First-principles data

[HSE06] tetragonal BaCuFS (space group No. 129): a-axis length = 4.115 Å, c lattice constant = 9.066 Å [measured: a = 4.123, c = 9.033 Å]
[vdW-DF2] clathrate-I Ba4Cu3Ge20: ΔE_f = -0.3 eV atom⁻¹
[DD-RSH-CAM with spin-orbit coupling] Ba6Al4(B6O13)(B6O14)(BO3)2 (space group P-1), on the r2SCAN structure: calculated electronic band gap = 8.7 eV
[vdW-DF2] Cr5Ge3 (space group I4/mcm): atomic volume = 14 Å³/atom
[rVV10] mohite (Cu2S3Sn): ΔE_f = -0.4 eV atom⁻¹ [measured: formation enthalpy -263.8 kJ/mol (powder, measured enthalpy of 2CuS + SnS reaction)]
[r²SCAN+D4] triclinic B4K2O7 (space group No. 2): ΔE_f = -2.6 eV atom⁻¹ [measured: B4K2O7 (phase not stated): formation enthalpy -3326.3 kJ/mol, or -2.6519 eV/atom (298 K)]
[BEEF-vdW] h-MnO3Y (space group No. 185): m_spin(Mn) = 3.14 Bohr magnetons [measured: ordered moment 2.9 μB (hexagonal, for Mn, 30 K, neutron powder diffraction)]
[PBE0] powellite (CaMoO4): calculated min. direct gap = 5.84 eV [measured: band gap 4.5 eV (tetragonal scheelite, single crystal, optical absorption)]
[r2SCAN] tetragonal ordered Ba0.9Sr0.1TiO3 (space group No. 75), on the r2SCAN+D4 structure (remark: of the electrons alone, at long wavelengths): refractive index (RI) = 2.35, birefringence = 0.135
[r²SCANh] Mn5Si3O12 (space group Ia-3d) (remark: in the listed cell's axes, as a mean over any domains of the calculated C2/c structure): C11 = 242 GPa, C12 = 117 GPa, C13 = 117 GPa, C33 = 242 GPa, C44 = 58.9 GPa, C66 = 58.9 GPa
[optB88-vdW] perovskite BaS3Zr: ΔE_f = -2.0 eV atom⁻¹
[G0W0@r²SCAN, plus r²SCAN's shift by spin-orbit coupling] K3CdB5O10 (space group P21/c), on the r2SCAN structure: calculated electronic band gap = 7.1 eV
[PBE0] stannite CoCu2S4Sn: m_spin(Co) = 2.51 Bohr magnetons
[BEEF-vdW] zinc-blende CdS (space group F-43m): C33 = 62.2 GPa, C44 = 23.8 GPa, C66 = 23.8 GPa
[LAK] skutterudite CoSb3: ΔE_f = 0.0 eV atom⁻¹ [measured: formation enthalpy -16 kcal/mol (single crystal, 298 K)]
[BEEF-vdW] orthorhombic GeS (space group No. 62): atomic volume = 23 Å³/atom [measured: volume 20.48 Å³/atom (diffraction)]
[r²SCAN+D3] orthorhombic CsCuS3Zr (space group No. 63): ΔE_f = -1.5 eV atom⁻¹
[optB88-vdW] YbVO4 (space group I41/amd): a-axis length = 7.094 Å, c lattice constant = 6.281 Å [measured: a = 7.034, c = 6.243 Å (tetragonal)]
[HSEsol] CdI2-type Br2Co: ΔE_f = -0.9 eV atom⁻¹ [measured: formation enthalpy -220.9 kJ/mol (C6, 298 K)]
[r²SCAN+D3] rhombohedral As3Sn4 (space group No. 166): ΔE_f = -0.1 eV atom⁻¹
[HSE06] AgCl6Cs2Sb double perovskite: a-axis length = 10.799 Å [measured: a = 10.701 Å (powder X-ray diffraction)]
[optB86b-vdW] orthorhombic Ag2BaS4Sn (space group No. 23): a-axis length = 6.847 Å, unit-cell edge length b = 7.178 Å, c lattice constant = 8.073 Å [measured: a = 6.885, b = 7.122, c = 8.136 Å (single crystal, single-crystal X-ray diffraction, on the paper's own axes)]
[revPBE] cuprostibite (Cu2Sb): a-axis length = 4.069 Å, c lattice constant = 6.178 Å [measured: a = 3.99, c = 6.09 Å (Cu2Sb type)]
[LDA] weissbergite (S2SbTl): a-axis length = 5.937 Å, unit-cell edge length b = 6.178 Å, c lattice constant = 11.528 Å, α = 103.04 deg, β angle = 96.06 deg, γ = 105.14 deg [measured: a = 6.123, b = 6.293, c = 11.838 Å (on the paper's own axes)]